Simulation summary

Formula	Symmetry	Case	Functional	Remark	Result	measured
K3NaS2O8	P-3m1	at 7.5 GPa	GGA-PBE	-	electron effective mass 0.53 m0	-
Sr3ZrTi2O9	P4/mmm	-	rigid-ion Morse (force field)	-	bulk modulus B0 173 GPa	-
InB₂N₂Sb	Cm	pressurized to 9 GPa	GGA-PBEsol	-	average volume per atom 13 Å3/atom	-
Al₄Co₆TiTa	Pmm2	-	r²SCAN	doubtful: it includes the strain energy of another functional's geometry	E_f -0.5 eV per atom	-
Ni₅CoIr₂Si₈	Pm	+1.5% biaxial strain parallel to (001)	GGA-PBE	-	longest Si bond length in the first coordination shell 2.757 Å; (001) out-of-plane strain -1.432 %	-
Sb₂Ge₂Se₂S₃	P3m1	-	r²SCAN+rVV10	-	directionally averaged hole effective mass (harmonic mean) 0.175 m0	-
PbCdCu₂Te₄	I4̄2m	-	PET-OMat-S (machine-learned potential)	-	bulk modulus B0 42 GPa	-
CsInO2	P63/mmc	at 16 GPa	GGA-PBEsol	-	theoretical Eg^dir 2.697 eV	-
Hg₈SSe₄Te₃	P3m1	using the Cd₈SSe₄Te₃ cell parameters	GGA-PBE	-	average nearest-neighbour interatomic distance 2.710 Å; mean Hg-site bond distance (CN = 4) 2.743 Å	-
Y2Bi2Se3Te3	Cm	-4.5% biaxial strain in the (100) plane	PBE+D3(BJ)	-	directionally averaged hole effective mass (harmonic mean) 0.308 m0; E(ε) − E(0) 32.62 meV per atom; ⟨σ∥⟩ (tension positive) -4.009 GPa	-
Bi₂Mg₂Ba	P3̄m1	under biaxial strain of +3% in the (0001) plane, other dimensions fixed	r²SCAN+rVV10	-	E(ε) − E(0) 15.98 meV per atom; ⟨σ∥⟩ (tension positive) 2.348 GPa	-
Al₈Co₃Ru₅	Pmmm	+1.12% shear deformation between [010] and [001]	optB88-vdW	-	mean density of states in a window of roughly ±0.4 eV centred on EF 0.592 states/eV per atom	-
FeSi-type RuSi	P213	-	vdW-DF-C09	-	E_f -0.6 eV per atom	RuSi (phase not stated): formation enthalpy -84.5 kJ/mol (298 K)
PbLi₈O₆	R3̄	-	HSE	-	theoretical band gap 4.0 eV	-
B₃N₂P	Amm2	-	r²SCAN+D3(BJ)	doubtful	E_f -0.3 eV per atom	-
Mn₂Ca₃O₈	R3̄m	-	r²SCAN	-	theoretical band gap 1.5 eV	-
TiTa3Co8	P3m1	+1.5% uniaxial strain along [0001]	MACE-MPA-0 (machine-learned potential)	-	E(ε) − E(0) 1.718 meV per atom; longitudinal stress in uniaxial tension (+) or compression (−) 2.908 GPa	-
MnB₂O₄	C2/c	-	PBE+U	-	E_f -2.6 eV per atom	-
GeSiN₂O	P2₁	under biaxial strain of +2.4% in the (001) plane, other dimensions fixed	DFT-LDA	-	directionally averaged hole effective mass (harmonic mean) 3.323 m0; E(ε) − E(0) 12.38 meV per atom; ⟨σ∥⟩ (tension positive) 6.736 GPa	-
FeNa₃O₄	Pmn2₁	+1.6% biaxial strain parallel to (001)	DFT-LDA	-	lattice constant a 8.956 Å; b 4.718 Å; c 4.578 Å; crystallographic density Dx 3.241 g/cm^3; average nearest-neighbour interatomic distance 1.924 Å; distance from oxygen to the closest atom in its first coordination shell 1.686 Å	-
CdH2O2	P-3m1	-	DFT-LDA	-	theoretical band gap 1.6 eV	CdH2O2 (P-3m1): band gap 4.45 eV (nanostructure, 40 nm, optical absorption)
rock-salt InAs	-	-	RPBE	-	c44 16.30 GPa; Poisson's ratio (Voigt–Reuss–Hill average) 0.308; polycrystalline longitudinal elastic wave velocity vl 3.721 km s⁻¹; speed of sound (shear waves, polycrystal) 1.959 km s⁻¹; θD from elastic constants 225.0 K	InAs (F-43m): Poisson's ratio 0.3, longitudinal speed of sound 4.35 km/s, transverse speed of sound 2.35 km/s; InAs (sphalerite, F-43m): Debye temperature 249 K
ZnSrF₄	P4/mmm	-	HSE06@PBE	-	theoretical Eg^dir 6.517 eV	-
Pb₂TeS	R3̄m	-	CHGNet 0.3.0 (machine-learned potential)	-	average volume per atom 31 Å3/atom	-
WGeO₄	P2/c	-	revPBE	doubtful: it includes the strain energy of another functional's geometry	E_f -1.6 eV per atom	-
Si₂GeP₄	P2₁/m	-	r²SCAN	-	average volume per atom 22 Å3/atom	-
tetragonal ZrO₂	-	-	GGA-PBEsol	-	theoretical Eg^dir 4.095 eV	ZrO2 (tetragonal, P42/nmc): smallest direct gap 5.87 eV (film, nanostructure, 5 nm layers in Al2O3 nanolaminate, Al2O3 absorption subtracted, optical transmission and reflection)
ZrMoN2	R-3m	+4.5% uniaxial strain along [1-100], other dimensions held	DFT-LDA	-	mean density of states in a window of roughly ±0.2 eV centred on EF 0.625 states/eV per atom; average electron speed at the Fermi level 3.904 10⁵ m/s	-
Cd₂SSe	P3m1	P3m1 configuration, 17% heteroatomic pairs	PW91	doubtful: it includes the strain energy of another functional's geometry	E_f -0.6 eV per atom	-
CdS	R3m	-	PBE+D3(BJ)	-	average volume per atom 25 Å3/atom	CdS (F-43m): volume 24.81 Å³/atom (diffraction)
ScBN₂	Pmmn	-	rev-vdW-DF2	-	mean density of states in a window of roughly ±0.2 eV centred on EF 0.163 states/eV per atom	-
Al₄SbAs₃	P4̄3m	-3% axial strain in the [001] direction	CHGNet 0.3.0+D3(BJ) (machine-learned potential)	-	average volume per atom 24 Å3/atom	-